Computed values

Crystal & Space group & Case & Functional & Result & experimental value \\
\hline
orthorhombic ordered ScSe$_{0.75}$S$_{0.25}$ & Cmmm, #65 & spin-orbit: if heavy & isotropic Eliashberg theory in r²SCAN & superconducting critical temperature T$_c$ from the isotropic Eliashberg equations 1.6 K & - \\
LaMgZnNbN4 & Cc & - & r2SCAN & magnetic moment 0.00 Bohr magnetons per atom & - \\
CaNb2CN2 & P63/mmc & - & r2SCAN & G-modulus 150 GPa; modulus of elasticity 366 GPa & - \\
rhombohedral BiSb$_2$As & R3m, #160 & - & r²SCAN+rVV10 & G-modulus 24 GPa; modulus of elasticity 60 GPa & - \\
cubic ordered In$_{0.5}$Al$_{0.5}$O & Fd-3m, #227 & - & r2SCAN & volume 15.9 Å3/atom & - \\
Ag4Zn & P213 & - & r2SCAN & fraction of the positive contribution to thermal expansion canceled by modes with negative Grüneisen parameters at 300 K (r2SCAN) 0.00 %; direction-averaged CLTE at 300 K (full QHA with r2SCAN) 25.2 ×10⁻⁶ K⁻¹; r2SCAN mismatch in average coefficient of linear thermal expansion at 300 K against a target of 21 × 10⁻⁶/K 0.1 ×10⁻⁶ K⁻¹ & - \\
rhombohedral Li$_5$SrMgBi$_2$Sb & R3m, #160 & temperature: 300 & r²SCAN+rVV10 & lattice thermal conductivity along the c axis at 300 K (BTE, r2SCAN) 1.15 W/(m K) & - \\
MgB2S4 & Imma & - & r2SCAN & magnetic moment 0.00 Bohr magnetons per atom & - \\
orthorhombic Cs$_2$Au$_3$ & Immm, #71 & - & r2SCAN & photon-energy span of the hyperbolic band 0.44 eV; C* (CIE L*C*h) 5; L* colour parameter 64; a* 5; b* (yellowness/blueness) -2; smallest eigenvalue of the plasma frequency tensor 1.33 eV & - \\
tetragonal BaMg$_2$Ag$_4$ & I4/mmm, #139 & - & r2SCAN & ratio of the two largest principal plasma energies (smaller/larger) 0.93; fraction of incident solar radiation absorbed by a flat surface 30 %; visible light transmission (VLT) at 10 nm film thickness 37 %; −ε′/ε″ (350 nm) 0.85; optical reflectivity at a wavelength of 350 nm 54 %; variation of reflectance R with polarisation at 350 nm 4 points & - \\
cubic LiNbTcBi & F-43m, #216 & temperature: 300, bands: hse06, carriers: holes, doping: 19 & strained cells' stresses (r²SCAN) & longitudinal modulus used as AMSET input 216 GPa & - \\
tetragonal Be$_2$ZnAs$_2$ & P-4m2, #115 & - & r2SCAN & calculated VBM–CBM gap 0.00 eV & - \\
orthorhombic barium zinc oxysulfide (BaZnOS) & Cmcm, #63 & - & HSE06 & volume 19.6 Å3/atom & volume = 19.47 Å³/atom (240 K, diffraction) \\
tetragonal Rb$_2$Sn$_4$TeI$_8$ & I4/m, #87 & - & HSEsol & formation energy from the elements -0.76 eV per atom & - \\
rhombohedral ruthenium diboride (RuB$_2$) & R-3m, #166 & - & vdW-DF3-opt2 & magnetic moment 0.00 Bohr magnetons per atom & - \\
AgThNTe & P4/nmm & - & r2SCAN & calculated VBM–CBM gap 1.67 eV & - \\
orthorhombic MgTi$_2$N$_3$ & Immm, #71 & - & r²SCAN, with independent particles & Im(ñ) of the film at 248 nm 1.69; index of refraction of the film at 248 nm 2.51 & - \\
CsPbSb & C2/m & - & r2SCAN & volume 43.3 Å3/atom & - \\
rhombohedral LuHfIrPtSb$_2$ & R3m, #160 & - & r²SCAN+rVV10 & volume 21.5 Å3/atom & - \\
tetragonal Ta$_3$Os & P4/mmm, #123 & - & r2SCAN & volume 16.9 Å3/atom & - \\
Zr3Ru2CuIn3 & P-62m & - & a learned potential, on a structure that the potential relaxed and DFT didn't & V$_{MLIP}$ (MLIP-relaxed geometry, not DFT-relaxed) 18.30 Å3/atom; MLIP formation energy (MLIP-relaxed structure, no DFT relaxation) -0.440 eV per atom; MLIP energy above competing phases (MLIP-relaxed structure, no DFT relaxation) 33 meV per atom & - \\
rhombohedral Ba$_6$SrYb$_2$Al$_6$O$_{18}$ & R-3m, #166 & temperature: 600 & Boltzmann equation in r²SCAN & κ$_l$,avg at T = 600 K (r²SCAN) 0.90 W/(m K); smallest principal value of the lattice thermal conductivity tensor at 600 K from the Boltzmann transport equation with r²SCAN 0.81 W/(m K); max/min LTC anisotropy at 600 K (DFT-r2SCAN + BTE) 1.16; average frequency-normalised phonon linewidth at 600 K (Boltzmann transport, r2SCAN) 7.40 %; ratio of coherence conductivity κ$_c$ to total lattice thermal conductivity κ$_L$ at 600 K (BTE with the r2SCAN functional) 56.00 % & - \\
tetragonal Ni$_2$FeF$_6$ & P4$_2$/mnm, #136 & - & harmonic phonons (r²SCAN+U, with PBEsol+U's Born charges) & lowest ω$_{opt}$(Γ) (r2SCAN+U, < 0 if imaginary) 61 cm⁻¹; r2SCAN+U maximum zone-center phonon frequency without the nonanalytic correction 527 cm⁻¹; r2SCAN+U frequency of the lowest cell-doubling zone-boundary phonon (imaginary modes listed as negative) 51 cm⁻¹; frequency of the most unstable phonon mode from r²SCAN+U (negative, or 0 if all modes are stable) 0 cm⁻¹; phonon ω$_{max}$ (r2SCAN+U) 542 cm⁻¹; average vibrational frequency from r2SCAN with a Hubbard U correction 281 cm⁻¹ & - \\
orthorhombic LiTlPbO$_4$ & Imma, #74 & - & r²SCAN's bands fitted to HSE06's (with spin-orbit coupling) & HSE06 band gap of the underlying bands, including spin–orbit coupling 1.97 eV & - \\
hexagonal YMnGa & P-62m, #189 & - & r2SCAN & K$_0$ 74 GPa & - \\
cubic Ta$_2$NbRh(211) slab & Fm-3m, #225 & - & r2SCAN & surface energy γ 2.81 J m-2 & - \\
rhombohedral MnGe$_5$Te$_6$Se & R3m, #160 & - & r2SCAN & volume 27.3 Å3/atom & - \\
rhombohedral Ni$_3$Be$_4$Si$_2$(11-20) slab & R3m, #160 & NM calculation & PBEsol & vacuum work function 5.05 eV & - \\
orthorhombic boron nitride (BN) & Imm2, #44 & - & a learned potential, Reuss's bound at 300 K, on a structure that the potential relaxed and DFT didn't & Reuss bulk modulus at 300 K from a machine-learning interatomic potential 122.3 GPa & BN (cubic, F-43m): bulk modulus = 369 GPa \\
monoclinic Sr$_3$PbHf$_4$Ge$_4$O$_{20}$ & P2, #3 & temperature: 300 & HSE06 & direction-averaged LTC in the isotopically pure limit at 300 K (phonon BTE at the HSE06 level) 1.55 W/(m K); fraction of the scattering of heat-carrying phonons arising from four-phonon (4ph) processes in an HSE06 Boltzmann transport calculation at 300 K 13.5 %; cutoff MFP giving half of the total lattice thermal conductivity at 300 K by the BTE with the HSE06 hybrid functional 3.7 nm & - \\
monoclinic Be$_2$PN$_3$ & Cc, #9 & - & Boltzmann equation in the hybrid HSE06 & anisotropy factor κ$_{lat}$(max)/κ$_{lat}$(min) at T = 300 K from the BTE with the HSE06 hybrid functional 1.38; lattice thermal conductivity along the least conductive direction at 300 K (BTE, HSE06) 125.62 W/(m K); mode-averaged relative phonon linewidth ⟨Γ/ω⟩ (HSE06 + BTE, 300 K) 0.16 %; orientationally averaged κ$_{ph}$ at T = 300 K from the BTE with HSE06 force constants 145.27 W/(m K); HSE06 mean lattice thermal conductivity κ$_{lat}$ at 300 K including boundary scattering in 20 nm grains 22.7 W/(m K) & - \\
ZrSn2O6 & Pmn21 & - & r2SCAN & K$_0$ 208 GPa & - \\